DFT results

With WC, we obtain for Sc substituting for Ca in Ca2NbNi3As4 (space group C222) (1 in 6) an average DOS within approximately ±0.4 eV of the Fermi level of 0.512 states/eV per atom.
Calculations on Cs substituting for Ba in BaSO4 (space group Pnma) (1 in 8) with DFT-HSE06 yield a computed maximum bandgap in the neighbourhood of the Fermi energy of 6.698 eV, a computed highest occupied to lowest unoccupied eigenvalue gap of 1.106 eV, a net μ_spin per cell of 1 Bohr magnetons and a maximum local spin moment of 0.476 Bohr magnetons.
Calculations on substitutional sodium on the germanium site (site 1 of 3) in triclinic CaGe₂O₅ (space group P1̄) (substitution level 1/8) with DFT-r2SCAN (remark: doubtful: two programs disagree under PBEsol) yield a maximum local spin moment of 0.753 Bohr magnetons.
Calculations on substitutional potassium on the lanthanum site in hexagonal Bi₅TiLa₃ (space group P6₃/mcm) (substitution level 1/12) with DFT-r2SCAN yield a ΔE_sub of 1.94 eV.
Calculations on a neutral Cu vacancy in NaCu2H2Se2O10 (space group C2/m) (34-atom cell) with DFT-r2SCAN yield a mean outward displacement of first-shell atoms from the defect site of 0.208 Å and a maximum host-atom displacement of 0.333 Å.
With PET-OMat-S+D3(BJ) (machine-learned potential), we obtain for the monoclinic Ga₃In₂P₂Sb₃(010) surface (space group Cm) (film thickness 4.2 Å) a surface energy σ of 0.56 J/m2.
With DFT-PBEsol, we obtain for monoclinic Ga₅Rh₂Ba (space group C2/m) an average DOS within approximately ±0.4 eV of the Fermi level of 0.457 states/eV per atom.
Calculations on the monoclinic Cu₄Ni₃(100) surface (space group C2/m) (film thickness 16.1 Å) with DFT-PBEsol yield a work function of 4.51 eV.
With DFT-PBEsol, we obtain for monoclinic FeRuP₄ (space group P2/m) (remark: doubtful: the gap is so narrow that the bands may be inverted) an electron band mass of 1.20 m₀.
With r²SCAN+SOC, we obtain for the rhombohedral PtSrBaSi(112̄0) surface (space group R3m) (film thickness 6.4 Å) (remark: doubtful: it includes the strain energy of another functional's geometry) a surface energy σ of 0.63 J/m2.
With DFT (LDA), we obtain for triclinic Rh₂BaF₁₂ (space group P1̄) an average volume per atom of 12.2 Å³/atom.
With PET-OMAD-S (machine-learned potential), we obtain for a neutral indium monovacancy (site 1 of 3) in tetragonal In₈CoCa₂ (space group P4/mmm) (33-atom cell, μ_i = μ_i(pure element)) an E_f of 0.87 eV.
With DFT-PBEsol, we obtain for cubic Ba₈As₄SeS (space group F4̄3m) a formation enthalpy of -1.28 eV atom⁻¹.
With TM, we obtain for orthorhombic HgCd₄S₄Se (space group Imm2) (remark: doubtful: it includes the strain energy of another functional's geometry) a formation enthalpy of -0.49 eV atom⁻¹.
Calculations on Al substituting for Ru in CaNi2RuO6 (space group R3) (1 in 4) with BEEF-vdW yield an average DOS within approximately ±0.4 eV of the Fermi level of 0.571 states/eV per atom, a spin polarisation of the electronic states near the Fermi level of -5.28 %, a net μ_spin per cell of 9.255 Bohr magnetons and a maximum local spin moment of 1.130 Bohr magnetons.
With DFT-r2SCAN, we obtain for substitutional copper on the iridium site in cubic Ir₃Ru (space group Pm3̄m) (substitution level 1/24) a lattice parameter along the a axis of 3.822 Å, an average bond length at the dopant site (12 nearest neighbors) of 2.710 Å and a relative change in mean atomic volume of -0.403 %.
Calculations on orthorhombic Ga₅Pd₂Sr (space group Immm) with DFT-r2SCAN yield an average DOS within approximately ±0.4 eV of the Fermi level of 0.296 states/eV per atom.
With DFT-HSE06, we obtain for a neutral silver monovacancy in monoclinic AgYCa₂Se₄ (space group P2/m) (supercell of 32 atoms) (remark: doubtful: the k-mesh, or the interpolation on it, may be too coarse) a computed maximum bandgap in the neighbourhood of the Fermi energy of 1.408 eV.
Calculations on a neutral La vacancy in BaLaMn2S5 (space group P4/mmm) (36-atom cell) with DFT-r2SCAN (remark: not the ground state) yield an average DOS within approximately ±0.4 eV of the Fermi level of 0.271 states/eV per atom, a spin polarisation of the electronic states near the Fermi level of 72.88 %, a net μ_spin per cell of 33.11 Bohr magnetons and a maximum local spin moment of 3.913 Bohr magnetons.
With PET-OMat-S (machine-learned potential), we obtain for rhombohedral AlPtW₃Nb₃ (space group R3) a speed of sound (shear waves, polycrystal) of 2.640 km/s and a Debye temperature derived from elastic moduli of 344.0 K.
With r²SCAN+D3(BJ)-ATM, we obtain for substitutional cadmium on the indium site in a sheet of InGeS₃ (substitution level 1/8) a work function of 6.52 eV.
With DFT-PBEsol, we obtain for rhombohedral CoIr₂Ru₂ (space group R3m) an average DOS within approximately ±0.2 eV of the Fermi level of 1.075 states/eV per atom, a spin polarisation of the electronic states near the Fermi level of -10.36 %, a Hill-averaged shear modulus G_H of 210.2 GPa, a VRH-averaged elastic modulus E of 519.9 GPa, a C11 of 659.0 GPa and a C12 of 196.4 GPa.
Calculations on In3Al2P5 (space group I-4m2) with RS-DDH yield a computed band gap of 2.00 eV. Measurements on In3Al2P5 (alloy, P63mc) find a band gap of 2.23 eV (nanostructure, 300 K, photoluminescence).
With DFT-HSE06, we obtain for trigonal PdCoSb₂ (space group P3̄m1) an average DOS within approximately ±0.4 eV of the Fermi level of 0.434 states/eV per atom.